{"compound": "InGa3P4", "space_group": "P3m1", "system": "-1% biaxial strain in the (10-10) plane", "method": "HSE06", "computed direct gap Eg,dir [eV]": 1.664}
{"compound": "alpha-cristobalite GeO2", "space_group": "P41212", "system": "-1% uniaxial strain along [100]", "method": "PBEsol", "computed direct gap Eg,dir [eV]": 3.393, "expt.": "unstrained GeO2 (rutile, P42/mnm): band gap 4.68 eV (10 K, optical absorption)"}
{"compound": "CsH3Zn2S2O10", "space_group": "C2/m", "method": "r2SCANh", "computed direct gap Eg,dir [eV]": 5.787}
{"compound": "C6F4I2", "space_group": "P2_1/c, monoclinic", "method": "HSE06+D3(BJ)", "computed direct gap Eg,dir [eV]": 4.033, "hole effective mass mh* harmonically averaged over directions [m0]": 1.785}
{"compound": "Ga2Al4AsSb5", "space_group": "P3m1, trigonal", "method": "M08-SO", "computed direct gap Eg,dir [eV]": 2.724}
{"compound": "C23H12F3NO6S4", "space_group": "P-1, triclinic", "method": "r2SCAN+D3(BJ)", "computed direct gap Eg,dir [eV]": 1.117}
{"compound": "IrInS4", "space_group": "P2/m, monoclinic", "method": "PBE0", "computed direct gap Eg,dir [eV]": 2.567}
{"compound": "Cd3MgZn2Se5Te", "space_group": "Cm", "system": "+2.25% shear strain between [100] and [010]", "method": "r2SCAN", "computed direct gap Eg,dir [eV]": 1.412}
{"compound": "S", "space_group": "P3_221, trigonal", "system": "+4.5% biaxial strain in (11-20), no Poisson relaxation", "method": "HSE06+D3", "computed direct gap Eg,dir [eV]": 3.128, "hole effective mass mh* harmonically averaged over directions [m0]": 1.477, "strain energy [meV per atom]": 22.54, "⟨σ∥⟩ (tension positive) [GPa]": 2.857}
{"compound": "Hf2SnSe6", "space_group": "C2/m, monoclinic", "method": "rev-vdW-DF2", "computed direct gap Eg,dir [eV]": 0.633}
{"compound": "Mg3SnSi2O8", "space_group": "C2/m, monoclinic", "system": "under biaxial strain of -2% in the (100) plane", "method": "DD-RSH-CAM", "computed direct gap Eg,dir [eV]": 4.584}
{"compound": "C4H4TlI3N2", "space_group": "P-1", "system": "+1.5% uniaxial strain along [010]", "method": "N12", "computed direct gap Eg,dir [eV]": 1.880}